DFT (PBEsol) gives antiperovskite La3InN (Pm-3m) (-2% biaxial strain in the (001) plane) a mean atomic volume of 25.2 Å3/atom. Measurements on unstrained La3InN (Pm-3m) find a volume of 26.96 Å³/atom (diffraction). DFT (PBE) predicts that GaAlP2 (Pmc21) (+2.25% shear strain between [010] and [001]) (remark: doubtful) has a CBM effective mass of 0.32 m₀.